Within MS2, a sheet of MoSe2 is found to have a theoretical band gap of 1.52 eV.
wurtzite GaN (space group P63mc) was studied in PBEsol (remark: without LO-TO splitting), where its highest zone-center phonon equals 681 cm⁻¹. Measurements on it find a highest zone-centre phonon of 692 cm⁻¹ (300 K, inelastic x-ray scattering).
Within PET-MAD-S 1.6 (machine-learned potential), Zr2HfCN2 (space group #139) is found to have a lowest optical phonon at the zone centre (negative if imaginary) of 143.9 cm⁻¹.
Within PBEsol, In4P2AsSb (space group #38) is found to have a theoretical band gap of 0.00 eV.
Mg3PdAu8 (space group #115) was studied in PBEsol, where its formation energy equals -0.25 eV per atom.
WMoS2Te2 (space group P-6m2) (+0.75% shear strain between [11-20] and [0001]) was studied in PBE+D3(BJ), where its mean distance to the nearest neighbour equals 2.566 Å, its shortest distance from Te to its first shell of neighbours equals 2.689 Å and its longest distance from Te to its first shell of neighbours equals 2.690 Å.
SrMgGe (space group F-43m) was studied in SevenNet-l3i5 (machine-learned potential), where its volume equals 29.4 Å³ per atom.
Within LDA, TaSiC2 (space group #156) is found to have a density of states within about 0.2 eV of the Fermi level of 0.230 states/eV per atom.
Within rev-vdW-DF2, ZrPtAs2Br2 (space group Pm) is found to have a theoretical band gap of 0.00 eV.
thortveitite-type Y2Si2O7 (+0.5% uniaxial strain along [010]) was studied in PBE, where its energy relative to the unstrained cell equals 0.124 meV/atom and its uniaxial stress, positive in tension equals 0.564 GPa.
Li4TaCo3O8 (space group R-3m) was studied in PBE+U, where its largest spin moment on one atom equals 2.807 μB.
HfTi6N7 (space group C2/m) (-1.6% uniaxial strain along [001]) was studied in r2SCAN, where its density of states within about 0.4 eV of the Fermi level equals 0.392 states/eV per atom, its energy relative to the unstrained cell equals 3.496 meV/atom and its uniaxial stress, positive in tension equals -6.784 GPa.
Within PBE, Ta2InSnS4 (space group #187) (+1.5% uniaxial strain along [0001]) is found to have a density of states within about 0.4 eV of the Fermi level of 0.355 states/eV per atom.
Within LDA, ZrSiC2 (space group #186) (+1.5% biaxial strain in the (0001) plane, other dimensions held) is found to have a hole mass (harmonic mean over directions) of 0.845 m_e.
Within CHGNet 0.3.0 (machine-learned potential), Mo5As4 (space group #87) (+1.12% shear strain between [100] and [001]) is found to have an energy relative to the unstrained cell of 0.114 meV/atom and a shear stress of 0.194 GPa.
Within PBE, InGaAlP3 (space group #8) (-4.5% uniaxial strain along [010], other dimensions held) is found to have a mean distance to the nearest neighbour of 2.378 Å, a shortest distance from P to its first shell of neighbours of 2.349 Å and a longest distance from P to its first shell of neighbours of 2.550 Å.